formula & symmetry & case & theory & remark & result & experiment \\
\hline
BN & P-6m2 & - & GFN1-xTB (tight binding) & - & compression modulus 125 GPa & BN (4-coordinate): bulk modulus = 369 GPa \\
GeSi5 & C2/m & -2% uniaxial strain along [010] & PBEsol & - & volume per atom 20.3 Å³ per atom & - \\
anatase TiO₂ & - & - & GFN1-xTB (tight binding) & - & volume per atom 10.2 Å³ per atom & volume = 12.01 Å³/atom (diffraction) \\
wurtzite AlN & - & -4.5% strain applied along the [11-20] axis & PBE & - & lattice parameter along the a axis 3.124 angstrom; c lattice constant 5.057 angstrom; calculated density 3.284 g/cm³; mean nearest-neighbour distance 1.878 angstrom; shortest N nearest-neighbour distance 1.878 angstrom; longest N bond length in the first coordination shell 1.908 angstrom & unstrained AlN (P63mc): a = 3.11, c = 4.98 Å (bulk), density = 3.3 g/cm³ (ceramic, 99% purity) \\
Co6TaGeSi & P-6 & - & MACE-MPA-0 (machine-learned potential) & without LO-TO splitting & top zone-centre optical mode 297 1/cm & - \\
CuO2 & Fd-3m & at 8 GPa & PBE+U & - & D(E) averaged from about 0.4 eV below to about 0.4 eV above E_F 0.694 states/eV per atom; spin polarization near E_F 84.10 %; largest single-site spin moment (m_max) 0.496 μB & - \\
MgLuIn₃Tl₃ & #115 & under biaxial strain of +0.5% in the (001) plane & r2SCAN & - & D(E) averaged from about 0.2 eV below to about 0.2 eV above E_F 0.490 states/eV per atom & - \\
SnGeSi₆ & #6 & +0.75% strain applied along the [010] axis & BLYP & - & calculated smallest direct gap 0.528 eV & - \\
NbPtSe₂Te₂ & #6 & - & SevenNet-0 (machine-learned potential) & doubtful: it includes the strain energy of another functional's geometry & ΔE_f -0.46 eV atom⁻¹ & - \\
NaMg4LaP4 & P2/m & - & PBEsol+D3(BJ) & - & electron band mass 0.42 m₀ & - \\
TaSi3C2Ge2 & P3m1 & at 12 GPa & PBE & - & D(E) averaged from about 0.2 eV below to about 0.2 eV above E_F 0.380 states/eV per atom & - \\
MgCuO₂ & #187 & - & MACE-MPA-0 (machine-learned potential) & - & ΔE_f -1.68 eV atom⁻¹ & - \\
Ag₂Pd₇Sn₃ & #156 & - & MACE-MPA-0 (machine-learned potential) & - & volume per atom 17.1 Å³ per atom & - \\
LuIn2GaO6 & R3 & - & PET-MAD-S 1.6 (machine-learned potential) & - & elastic modulus C44 69.05 GPa & - \\
CoCu & Cmmm & - & vdW-DF-C09 & - & calculated E_g 0.00 eV & - \\
NaH₄BO₄ & #14 & P = 1 GPa & PBE+D3 & - & calculated E_g 5.25 eV & - \\